{"formula": "tricopper arsenide (Cu3As)", "sg": "Pm-3m", "xc": "HSE06", "calculated electronic band gap [eV]": 1.72}
{"formula": "Ta3C2", "sg": "P-3m1", "xc": "LDA", "calculated electronic band gap [eV]": 0.00}
{"formula": "Rb3NaI8", "sg": "Cm", "xc": "HSE06", "calculated electronic band gap [eV]": 1.87}
{"formula": "Zn2Cd2SeS2Te", "sg": "Cm", "xc": "HSE06", "calculated electronic band gap [eV]": 1.46}
{"formula": "silicon arsenide (SiAs)", "sg": "I4mm", "case": "keeping the GeAs lattice", "observed": "unstrained SiAs (C2/m): band gap 1.45 eV (powder, diffuse reflectance)", "xc": "HSE06", "calculated electronic band gap [eV]": 0.00}
{"formula": "La4Se3O4", "sg": "Amm2", "case": "-1.6% (010) biaxial strain", "observed": "unstrained La4Se3O4 (Amm2): band gap 1.9 eV (powder, diffuse reflectance)", "xc": "HISS", "calculated electronic band gap [eV]": 2.19}
{"formula": "scheelite-type barium tungstate", "case": "at a pressure of 1.5 GPa", "xc": "HSE03+SOC", "calculated electronic band gap [eV]": 6.02}
{"formula": "ScAl3Ga2N6", "sg": "P3m1", "xc": "DD-RSH-CAM", "calculated electronic band gap [eV]": 4.95}
{"formula": "InGaAl2N4", "sg": "P3m1", "xc": "HISS", "calculated electronic band gap [eV]": 3.05}
{"formula": "defect zinc blende Si3P4", "case": "+1.5% (110) biaxial strain, out-of-plane dimension fixed", "xc": "PBE0-1/3", "calculated electronic band gap [eV]": 2.17}
{"formula": "Ba3Mg3SbAs2H3", "sg": "R3", "xc": "WC", "calculated electronic band gap [eV]": 1.43}
{"formula": "TiRuPdGa", "sg": "I-4m2", "case": "keeping the ZrRuPdGa lattice", "xc": "HSE06", "calculated electronic band gap [eV]": 0.00}